- Zr3Ta2C5, (100)-oriented film, about 14 Å thick ({211} on the underlying cubic axes), with Cr for the outermost Ta: PBEsol magnetic moment per atom 0.14 μB/atom
- ordered BiSbTe1.5Se1.5, freestanding sheet: r2SCAN average nearest-neighbor distance 2.900 Å, vertical distance between the top and bottom atoms 7.646 Å, cell length a 4.220 Å, unit-cell parameter b 7.279 Å, average nearest-neighbor distance around Te (CN = 3) 3.060 Å, average nearest-neighbor distance around Se (CN = 3) 2.912 Å
- Sr3BeN2O (P4/mmm), Mg substituting for Be, 1 in 4: r²SCAN+rVV10 ΔE_sub 2.39 eV
- Zr2Pt2AlBi (#43), Ag-on-Pt substitution (AgPt), 1 in 8: HSE06 (remark: doubtful: the k-mesh, or the interpolation on it, may be too coarse) calculated largest energy gap near the Fermi level 1.047 eV
- Ba3SrTa2O9 (#164): r2SCAN cell length a 5.962 Å, unit-cell parameter c 7.572 Å; vs observed: a = 5.95, c = 7.47 Å (powder)
- LuTaO4 (P2/c), Ir substituting for Lu, 1 in 4: HSE06 (remark: doubtful: the result may have an error that comes from the set-up or the analysis) mean dopant-site bond length (CN = 8) 2.335 Å
- MgZr2N (R3m), (11-20) surface, 6.5 Å film: PBEsol average DOS within approximately ±0.2 eV of the Fermi level 0.894 states/eV per atom
- AlNbO4 (aluminum niobate) (#13), Zn-on-Al substitution (ZnAl), 1 in 8: r2SCAN cell length a 4.556 Å, unit-cell parameter b 5.488 Å, unit-cell parameter c 4.887 Å, mean dopant-site bond length (CN = 6) 2.043 Å, relative change in volume per atom 1.436 %
- ordered Sn0.25Ge0.75 (#160), neutral Sn interstitial (Sn_i), 32-atom cell: r²SCAN+rVV10 average DOS within approximately ±0.4 eV of the Fermi level 0.146 states/eV per atom
- Ga4BP4Sb, (11-20)-oriented film, about 8 Å thick (on the ordered crystal's own axes), with As for the outermost P: WC calculated Eg^dir 0.670 eV
- In2TeS4 (#87): PBEsol Hill-averaged shear modulus GH 14.64 GPa, Young's modulus (Voigt–Reuss–Hill average) 35.44 GPa, C11 46.14 GPa, C12 -4.72 GPa, C13 7.53 GPa
- pyrite-type ruthenium dioxide, Si-on-Ru substitution (SiRu), 1 in 8: HSE06 ΔE_sub -3.03 eV
- Na2LiTlCl6 (#146), neutral Tl vacancy defect (VTl), 40-atom cell: DD-r²SCANH calculated largest energy gap near the Fermi level 4.681 eV, calculated highest occupied to lowest unoccupied eigenvalue gap 4.681 eV, net μ_spin per cell 3 μ_B, largest on-site spin moment 0.452 μ_B
- Ag2GeS3 (#36), Se-on-S substitution (SeS) (next to 1 Ge), 1 in 24: rMS-RPBEl (remark: doubtful: it includes the strain energy of another functional's geometry) ΔE_sub 0.07 eV
- Al3NAsSb (#8), neutral N vacancy defect (VN) (site 1 of 2), 36-atom cell: vdW-DF2 average DOS within approximately ±0.4 eV of the Fermi level 0.182 states/eV per atom
- Fe2IrAl3 (P4/mmm), (110) surface, 4.1 Å film: PBEsol+DMFT largest local d moment surviving at long times in the paramagnet 1.759 μ_B, largest instantaneous d-electron local moment 2.275 μ_B, quasiparticle mass enhancement 1/Z 3.888
- ordered Zr0.5Ti0.5O2 (#26): HSE06 (remark: doubtful: the cell and its end members may not have kept one structure) ΔE_mix vs. Pnma TiO2 and Pnma ZrO2 39.82 meV atom⁻¹
- Pd7CuAu (#8): r2SCAN cell volume per atom 14.9 Å3/atom
- CaRuPtSi2 (#119), Ga-on-Si substitution (GaSi), 1 in 10: r2SCAN average DOS within approximately ±0.4 eV of the Fermi level 0.336 states/eV per atom
- Fr2HCl (#166), (11-20)-oriented surface, 14.2 Å film: GAM (remark: doubtful: it includes the strain energy of another functional's geometry) E_surf 0.19 J/m^2
- InSn3Se4 (#123), neutral Se vacancy defect (VSe) (next to 6 Sn), 32-atom cell: r2SCAN average DOS within approximately ±0.4 eV of the Fermi level 0.230 states/eV per atom
- La3Pd2Sn4 (#12): PET-OMat-S (machine-learned potential) K0 65 GPa
- ordered Hf0.25Zr0.75IrSb (#111): PBEsol ΔEf -0.67 eV/atom
- Sr2Pd4PAs3 (P-4m2): HSE06 average DOS within approximately ±0.4 eV of the Fermi level 0.410 states/eV per atom
- CaSn2S3 (I4/mmm): HSE06 cell volume per atom 24.3 Å3/atom
- CeCoC2 (Cc), (010) surface, 7.8 Å film: r2SCAN E_vac − EF 2.99 eV
- Ba2Mg6In (#12), (100)-oriented surface, 21.2 Å film: r²SCAN+D3(BJ) E_surf 0.59 J/m^2
- Ga3Al3P5As (#3), neutral Ga antisite on the Al site (GaAl) (next to 4 P), 24-atom cell: DD-RSH-CAM+SOC calculated largest energy gap near the Fermi level 2.177 eV, calculated highest occupied to lowest unoccupied eigenvalue gap 2.177 eV
- Ti4CoSn (#124), Al-on-Sn substitution (AlSn), 1 in 4: r²SCAN+SOC average DOS within approximately ±0.4 eV of the Fermi level 1.224 states/eV per atom
- ordered SnS1.5Te0.5 (#156), Br-on-S substitution (BrS) (site 3 of 6), 1 in 18: r²SCAN+D3(BJ) cell length a 3.777 Å, unit-cell parameter c 24.92 Å, mean dopant-site bond length (CN = 3) 2.905 Å, relative change in volume per atom 1.987 %
- TaRhZn2 (P4mm), neutral Ta vacancy, 32-atom cell: HSE06 average DOS within approximately ±0.4 eV of the Fermi level 0.343 states/eV per atom
- ordered Ta0.75Nb0.25NiSi (#6): SevenNet-l3i5 (machine-learned potential) K0 210 GPa